Calculated properties

3R-niobium disulfide was studied in rev-vdW-DF2 (remark: doubtful: the average over energy may be far from the value at the Fermi level itself, and can even change the other way), where its density of states within about 0.2 eV of the Fermi level equals 0.935 states/eV per atom.

Within SevenNet-l3i5 (machine-learned potential), rhombohedral Al6AsN5 (space group No. 146) ((0001) biaxial strain, ε∥ = +1%, ε⊥ = 0) is found to have an energy relative to the unstrained cell of 2.941 meV/atom and a mean in-plane stress, positive in tension of 3.767 GPa.

Within GGA-PBEsol, tetragonal Na2Se4SnZn (space group No. 121) (I-42m atomic arrangement with 33% mixed pairs) is found to have a volume of 23 Å³ per atom.

Within TM, trigonal Mo2Nb4Ta3 (space group No. 164) (under an applied pressure of 2 GPa) (remark: doubtful) is found to have a density of states within about 0.2 eV of the Fermi level of 1.017 states/eV per atom.

rhombohedral CdHg2Se5Zn2 (space group No. 160) was studied in HSE06 hybrid DFT, where its calculated band gap equals 0.8 eV.

hexagonal molybdenum mononitride (MoN) (space group No. 194) (under +1.5% shear between [0001] and [11-20]) was studied in HSE06 hybrid DFT, where its density of states within about 0.2 eV of the Fermi level equals 0.275 states/eV per atom, its energy relative to the unstrained cell equals 1.882 meV/atom and its shear stress equals 4.060 GPa.

rock-salt SnSe (space group Fm-3m) was studied in r2SCAN meta-GGA, where its volume equals 27 Å³ per atom. Experiment gives it a volume of 27.27 Å³/atom (diffraction).

WPt5Pd2 (space group Fmmm) was studied in GGA-PBEsol, where its density of states within about 0.2 eV of the Fermi level equals 0.869 states/eV per atom.